First-principles data

orthorhombic Mo₂Nb₂W(010) slab [#42], film thickness 4.6 Å | PBEsol (remark: doubtful: it includes the strain energy of another functional's geometry) | E_surf 3.0 J/m^2
zinc-blende GaP(110) slab [#216], film thickness 9.6 Å | HSE06@PBE | calculated E_g^dir 2.377 eV [experiment: bulk GaP (F-43m): smallest direct gap 2.78 eV (E0 end point of the alloy series)]